Simulation summary

| compound | symmetry | system | functional | remark | result | measured |
|---|---|---|---|---|---|---|
| Sr3Bi2Se6 | R-3m | neutral Se vacancy (V_Se) (next to 6 Sr), supercell of 33 atoms | r²SCAN+D3(BJ) | doubtful | calculated widest gap near the Fermi level 0.566 eV | - |
| CsAuI4O12 | C2 | N-for-O substitution (N_O) (site 3 of 6), x_N = 2.78% | DD-RSH-CAM | - | calculated widest gap near the Fermi level 5.029 eV; calculated gap between filled and empty levels 5.029 eV; net spin moment of the cell 1 μB; largest spin moment on one atom 0.693 μB | undoped CsAuI4O12 (C2): band gap = 2.6 eV |
| WMo2Se2Te4 | P-6m2 | - | HISS | - | calculated widest gap near the Fermi level 0.801 eV; calculated gap between filled and empty levels 0.801 eV | - |
| BaTa2O6 | P-31m | Ru-for-Ta substitution (Ru_Ta), x_Ru = 16.7% | HSE | - | calculated widest gap near the Fermi level 3.108 eV; calculated gap between filled and empty levels 3.108 eV; net spin moment of the cell 3 μB; largest spin moment on one atom 2.193 μB | undoped BaTa2O6 (orthorhombic): band gap = 4.1 eV |
| H4MnO2Br2 | C2/m | Te-for-Br substitution (Te_Br), 1 out of 8 | DD-RSH-CAM | not the ground state; doubtful | calculated widest gap near the Fermi level 2.698 eV; calculated gap between filled and empty levels 2.217 eV; net spin moment of the cell 19 μB; largest spin moment on one atom 4.685 μB | - |
| YSc4InN6 | P3m1 | Ti-for-Sc substitution (Ti_Sc) (site 3 of 4), 1 out of 12 | HSE | - | calculated widest gap near the Fermi level 1.106 eV; calculated gap between filled and empty levels 0.000 eV | - |
| monoclinic InVO4 | C2/m | Ti-for-In substitution (Ti_In) (site 2 of 2), 1 out of 4 | DD-r²SCANH | - | calculated widest gap near the Fermi level 3.391 eV; calculated gap between filled and empty levels 3.391 eV; net spin moment of the cell 1 μB; largest spin moment on one atom 0.772 μB | - |
| BaCa2ZnSe4 | Cmcm | - | GGA-PBEsol | - | calculated widest gap near the Fermi level 1.620 eV; calculated gap between filled and empty levels 1.620 eV | - |
| GeSi3 | Pm | neutral Si vacancy (V_Si) (site 2 of 12), supercell of 32 atoms | HISS | - | calculated widest gap near the Fermi level 1.265 eV; calculated gap between filled and empty levels 1.265 eV | - |
| Y2SSe2 | Immm | neutral Se on the S site (Se_S), supercell of 35 atoms | r²SCAN | - | calculated widest gap near the Fermi level 1.493 eV; calculated gap between filled and empty levels 1.493 eV | - |
| Ga5AlN6 | Pm | neutral O interstitial defect (O_i), supercell of 24 atoms | HSE | - | calculated widest gap near the Fermi level 3.357 eV; calculated gap between filled and empty levels 3.357 eV | - |
| HP2-SiS2 | - | C-for-S substitution (C_S) (site 3 of 6), 1 out of 24 | HSE | - | calculated widest gap near the Fermi level 2.939 eV; calculated gap between filled and empty levels 2.939 eV; net spin moment of the cell 2 μB; largest spin moment on one atom 1.015 μB | - |
| Cu3Ga3Se2Te4 | Cc | neutral Ga vacancy (V_Ga) (next to 3 Se and 1 Te), supercell of 24 atoms | HSE | - | calculated widest gap near the Fermi level 1.191 eV; calculated gap between filled and empty levels 0.000 eV | - |
| MnSbS2Cl | Pnma | - | revPBE0 | not the ground state | calculated widest gap near the Fermi level 2.911 eV; calculated gap between filled and empty levels 2.911 eV; largest spin moment on one atom 4.592 μB | - |
| In2STe2 | Cm | neutral S vacancy, 35-atom cell | DD-r²SCANH | - | calculated widest gap near the Fermi level 2.292 eV; calculated gap between filled and empty levels 2.292 eV | - |
| Ga8P5As3 | R3m | - | HSE | - | calculated widest gap near the Fermi level 1.819 eV; calculated gap between filled and empty levels 1.819 eV | - |